{"compound": "AgS", "space_group": "I41/acd, #142", "method": "DFT (PBEsol)", "computed bandgap [eV]": 0.0}
{"compound": "Sn3Se2Te", "space_group": "I4/mmm, #139", "system": "biaxially strained by -2% in the (100) plane", "method": "DFT (PBE)", "computed bandgap [eV]": 0.0}
{"compound": "1T-HfSe2", "method": "hybrid DFT (HSE06)", "computed bandgap [eV]": 0.9, "expt.": "band gap = 1.1 eV"}
{"compound": "Ga2AlAs3", "space_group": "Cm, #8", "method": "DFT (PBE)", "computed bandgap [eV]": 0.5}